DFT results

We ran PBEsol+U on Au2HgSiTe4 (I-42m) and found that its GH is 15.72 GPa, its E_Hill is 43.07 GPa, its elastic stiffness constant C11 is 69.38 GPa, its elastic stiffness constant C12 is 47.64 GPa, its elastic stiffness constant C13 is 49.64 GPa and its elastic stiffness constant C33 is 63.04 GPa.

When monoclinic Lu4 O14 Sc1 Ta2 Y1 (C2/m) is calculated with SevenNet-l3i5 (machine-learned potential), the GH is 86.00 GPa, the E_Hill is 220.4 GPa, the highest phonon frequency at q = 0 for the cell used in the calculation is 871.6 cm^-1, the ν (Hill average) is 0.282, the aggregate compressional wave velocity VP is 5.794 km/s and the transverse acoustic velocity vT in polycrystalline form is 3.194 km/s.

We ran SevenNet-0 (machine-learned potential) on rhombohedral V2 W3 Zr2 (R-3m) and found that its GH is 22.94 GPa, its E_Hill is 66.20 GPa, its elastic stiffness constant C11 is 226.0 GPa, its elastic stiffness constant C12 is 172.4 GPa, its elastic stiffness constant C13 is 174.8 GPa and its elastic stiffness constant C33 is 257.8 GPa.

We ran DFT-PBEsol on tetragonal K1 Li1 O1 (P4/nmm) and found that its GH is 26.68 GPa, its E_Hill is 65.49 GPa, its elastic stiffness constant C11 is 96.35 GPa, its elastic stiffness constant C12 is 28.09 GPa and its elastic stiffness constant C13 is 29.28 GPa.

In the lab, BeO (P63mc) shows a Young's modulus of 400 GPa (ceramic, hot pressed), a Poisson's ratio of 0.26 (ceramic, 99.5% BeO), a longitudinal speed of sound of 11910 m/s (porosity 0.006) and a transverse speed of sound of 7.11 km/s (isotropic average). In the lab, BeO (wurtzite, P63mc) shows a shear modulus of 165.33 GPa (298 K, Hill average of single-crystal elastic constants, ultrasonic pulse). We ran PET-OMAD-S (machine-learned potential) on BeO (P63/m) and found that its GH is 95.27 GPa, its E_Hill is 240.7 GPa, its total energy with respect to the P42/mnm structure is 53.14 meV/atom, its ν (Hill average) is 0.263, its aggregate compressional wave velocity VP is 10.79 km/s and its transverse acoustic velocity vT in polycrystalline form is 6.114 km/s.

We ran SevenNet-l3i5 (machine-learned potential) on monoclinic As1 Mg2 P1 Sb2 Si2 (C2) and found that its GH is 17.91 GPa, its E_Hill is 48.27 GPa, its highest phonon frequency at q = 0 for the cell used in the calculation is 401.2 cm^-1, its enthalpy of mixing ΔH_mix from the C2 end members Mg2Si2PAs3 and Mg2Si2PSb3 is 24.89 meV/atom, its ν (Hill average) is 0.348 and its aggregate compressional wave velocity VP is 4.634 km/s.

We ran DFT-PBEsol on monoclinic Cu2 Ga1 In1 O4 (P2/m) and found that its GH is 47.68 GPa, its E_Hill is 129.2 GPa, its ν (Hill average) is 0.355, its aggregate compressional wave velocity VP is 5.771 km/s and its transverse acoustic velocity vT in polycrystalline form is 2.735 km/s.

When rhombohedral As1 Na1 Se2 (R-3m) is calculated with DFT-PBEsol, the GH is 27.58 GPa, the E_Hill is 68.82 GPa, the elastic stiffness constant C11 is 96.59 GPa, the elastic stiffness constant C12 is 24.17 GPa and the elastic stiffness constant C13 is 26.55 GPa.

When trigonal Cd2 Hg2 Se1 Te3 (P3m1) is calculated with DFT-PBEsol, the GH is 13.32 GPa, the E_Hill is 36.21 GPa, the elastic stiffness constant C11 is 61.48 GPa, the elastic stiffness constant C12 is 36.53 GPa, the elastic stiffness constant C13 is 29.32 GPa and the elastic stiffness constant C33 is 73.06 GPa.

When orthorhombic Pd6 Pt2 Zr1 (Immm) is calculated with PET-OMat-S (machine-learned potential), the GH is 61.42 GPa, the E_Hill is 165.4 GPa, the highest phonon frequency at q = 0 for the cell used in the calculation is 192.5 cm^-1, the enthalpy of mixing ΔH_mix from the I4/mmm end members ZrPt8 and ZrPd8 is -7.820 meV/atom, the ν (Hill average) is 0.347 and the aggregate compressional wave velocity VP is 4.478 km/s.

When tetragonal Au8 Cr1 (I4/mmm) is calculated with MACE-MPA-0 (machine-learned potential), the GH is 24.26 GPa, the E_Hill is 68.67 GPa, the elastic stiffness constant C11 is 172.4 GPa, the elastic stiffness constant C12 is 109.0 GPa, the elastic stiffness constant C13 is 125.2 GPa and the elastic stiffness constant C33 is 152.9 GPa.

We ran PET-MAD-S 1.6+D3(BJ) (machine-learned potential) on rhombohedral Bi3 In1 S6 (R3m) and found that its GH is 14.28 GPa, its E_Hill is 38.16 GPa, its elastic stiffness constant C11 is 72.74 GPa, its elastic stiffness constant C12 is 49.52 GPa, its elastic stiffness constant C13 is 21.47 GPa and its elastic stiffness constant C33 is 44.53 GPa.

When orthorhombic As4 In5 Sb1 (Imm2) is calculated with PET-OMAD-S (machine-learned potential), the GH is 23.45 GPa, the E_Hill is 60.81 GPa, the ν (Hill average) is 0.296, the Vickers hardness predicted by an empirical model is 3.541 GPa, the aggregate compressional wave velocity VP is 3.799 km/s and the transverse acoustic velocity vT in polycrystalline form is 2.043 km/s.

When tetragonal Al2 C1 Te1 (I-42d) is calculated with MACE-MPA-0 (machine-learned potential), the GH is 42.06 GPa, the E_Hill is 108.0 GPa, the elastic stiffness constant C11 is 137.1 GPa, the elastic stiffness constant C12 is 56.92 GPa, the elastic stiffness constant C13 is 69.29 GPa and the elastic stiffness constant C33 is 94.13 GPa.

We ran DFT-r2SCAN on tetragonal Ag1 La1 O1 S1 (P4/nmm) and found that its GH is 38.31 GPa, its E_Hill is 99.07 GPa, its elastic stiffness constant C11 is 158.8 GPa, its elastic stiffness constant C12 is 55.07 GPa and its elastic stiffness constant C13 is 53.75 GPa.

As measured, HfO2 (P21/c) has a shear modulus of 109.2 GPa (powder, sonic resonance at room temperature). As measured, HfO2 (monoclinic, P21/c) has a Young's modulus of 240 GPa (298 K). We ran DFT-PBEsol on HfO2 (P42/nmc) and found that its GH is 77.74 GPa, its E_Hill is 207.2 GPa, its elastic stiffness constant C11 is 401.6 GPa, its elastic stiffness constant C12 is 244.9 GPa, its elastic stiffness constant C13 is 70.59 GPa and its elastic stiffness constant C33 is 339.1 GPa.

We ran DFT-PBEsol on LaGaOSe2 (Pbcm) and found that its GH is 38.64 GPa, its E_Hill is 99.05 GPa, its highest phonon frequency at q = 0 for the cell used in the calculation is 647.4 cm^-1, its ν (Hill average) is 0.282, its aggregate compressional wave velocity VP is 4.443 km/s and its transverse acoustic velocity vT in polycrystalline form is 2.449 km/s.

When trigonal N4 Ta2 Ti1 W1 (P3m1) is calculated with PET-OMAD-S (machine-learned potential), the GH is 194.1 GPa, the E_Hill is 481.3 GPa, the elastic stiffness constant C11 is 561.1 GPa, the elastic stiffness constant C12 is 167.0 GPa, the elastic stiffness constant C13 is 166.3 GPa and the elastic stiffness constant C33 is 660.3 GPa.

We ran HSE12 on monoclinic C3 Ge1 Si1 (Cm) (remark: doubtful: the cell is unstable against strain in DFT) and found that its GH is 158.9 GPa, its E_Hill is 382.9 GPa, its ν (Hill average) is 0.205, its Vickers hardness predicted by an empirical model is 24.00 GPa, its aggregate compressional wave velocity VP is 9.797 km/s and its transverse acoustic velocity vT in polycrystalline form is 5.971 km/s.

When triclinic Al1 As2 Ga3 P1 Sb1 (P1) is calculated with SevenNet-0+D3(BJ) (machine-learned potential), the GH is 24.82 GPa, the E_Hill is 66.17 GPa, the highest phonon frequency at q = 0 for the cell used in the calculation is 381.1 cm^-1, the enthalpy of mixing ΔH_mix from the I-4 end members Ga4PAs2Sb and Al4PAs2Sb is -6.247 meV/atom, the ν (Hill average) is 0.333 and the Vickers hardness predicted by an empirical model is 3.748 GPa.

We ran PET-OMat-S+D3(BJ) (machine-learned potential) on orthorhombic Ga1 Lu1 Te3 (Cmc21) and found that its GH is 14.95 GPa, its E_Hill is 38.02 GPa and its ν (Hill average) is 0.272.

When monoclinic Br5 Cs2 Rb2 Tl1 (C2) is calculated with DFT-r2SCAN, the GH is 5.89 GPa, the E_Hill is 15.38 GPa, the highest phonon frequency at q = 0 for the cell used in the calculation is 97.03 cm^-1, the enthalpy of mixing ΔH_mix from the I4 end members Cs4TlBr5 and Rb4TlBr5 is 5.369 meV/atom, the ν (Hill average) is 0.304 and the aggregate compressional wave velocity VP is 2.301 km/s.

When tetragonal Mg1 Sc8 Zn1 Zr2 (I4/mmm) is calculated with MACE-MPA-0 (machine-learned potential), the GH is 30.69 GPa, the E_Hill is 76.44 GPa, the elastic stiffness constant C11 is 74.54 GPa, the elastic stiffness constant C12 is 33.18 GPa, the elastic stiffness constant C13 is 41.72 GPa and the elastic stiffness constant C33 is 68.05 GPa.

When cubic H6 Mg2 Ru1 (Fm-3m) is calculated with DFT-PBEsol, the GH is 56.62 GPa, the E_Hill is 137.9 GPa, the elastic stiffness constant C11 is 156.6 GPa, the elastic stiffness constant C12 is 44.08 GPa and the elastic stiffness constant C44 is 56.85 GPa.